MACE-MPA-0 (machine-learned potential) run on CaC2-type barium peroxide finished: formation energy per atom = -2.04 eV per atom; vs measured: formation enthalpy = -629.7 kJ/mol (298 K)
MACE-MPA-0 (machine-learned potential) run on HfNb3O8 (Immm), +1.2% biaxial strain in the (010) plane finished: E(ε) − E(0) = 4.742 meV/atom, average of the two in-plane principal stresses (tension taken as positive) = 5.017 GPa
PBEsol run on alpha-quartz silica (#152), -3% biaxial strain parallel to (0001) finished: E(ε) − E(0) = 7.113 meV/atom, average of the two in-plane principal stresses (tension taken as positive) = -2.651 GPa
PBE run on Mg₃ZnO₄ (#123), -3.6% axial strain along [001] at fixed cross-section finished: mean nearest-neighbour distance = 2.050 angstrom, smallest first-neighbour distance of oxygen = 2.033 angstrom, distance from O to its farthest first-shell neighbor = 2.137 angstrom
LDA run on NaICl₂ (#166) finished: relative permittivity ε_r (electronic contribution, averaged over directions) = 4.092, static refractive index n(0) averaged over directions = 2.023, n_e − n_o = 0.662
PBEsol run on lithium oxide (#224) finished: ρ = 1.394 g cm⁻³, mean nearest-neighbour distance = 1.795 angstrom, unit-cell edge length a = 4.144 angstrom, mean distance d_avg of the 2 nearest atoms from the Li site = 1.795 angstrom; vs measured: Li2O (Fm-3m): density = 2 g/cm³ (293 K)
PBE run on ZrAl₂Sn (#25), +2% [100] uniaxial strain finished: unit-cell edge length a = 3.139 angstrom, length of lattice vector b = 5.060 angstrom, c-axis length = 5.143 angstrom, ρ = 5.365 g cm⁻³, distance from Al to its farthest first-shell neighbor = 3.139 angstrom, average lateral strain = -0.493 %
rev-vdW-DF2 run on Ag2TiWS6 (R3), on the lattice of Ag2HfWS6 finished: electron band mass = 0.71 m₀
PBE+D3 run on SnSi3O8 (C2) (remark: doubtful: it includes the strain energy of another functional's geometry) finished: formation energy per atom = -2.37 eV per atom
LDA run on TaCrSiC (P-3m1), at 15 GPa finished: near-Fermi-level density of states (DOS, window half-width ≈ 0.2 eV) = 0.671 states/eV per atom
PBEsol run on trigonal tellurium (#154) (remark: without LO-TO splitting) finished: maximum zone-center phonon frequency (no LO-TO splitting) = 126 cm⁻¹; vs measured: highest zone-centre phonon = 141 cm⁻¹ (Raman at room temperature)
PET-OMat-S (machine-learned potential) run on RuIrSi4 (R-3m) (remark: without LO-TO splitting) finished: maximum zone-center phonon frequency (no LO-TO splitting) = 347 cm⁻¹
PBEsol run on BaLaNi₂O₆ (#123) finished: near-Fermi-level density of states (DOS, window half-width ≈ 0.2 eV) = 0.799 states/eV per atom
HSE06 run on silver indium sulfide (#122), with the lattice vectors of AgInSe₂ finished: computed minimum direct energy gap = 1.254 eV; vs measured: unstrained AgInS2 (chalcopyrite, I-42d): band gap = 1.9 eV (direct, at unspecified low temperature, electroreflectance)
LDA run on MoRu (#187), (0001) in-plane biaxial strain of -3.6%, no out-of-plane cell relaxation finished: near-Fermi-level density of states (DOS, window half-width ≈ 0.2 eV) = 0.765 states/eV per atom, mean Fermi speed = 6.042 10⁵ m/s
r2SCAN run on InGaO₃ (#8), +2% [010] uniaxial strain finished: computed band gap = 1.79 eV; vs measured: unstrained InGaO3 (β-Ga2O3 type, C2/m): band gap = 3.3 eV (approximate)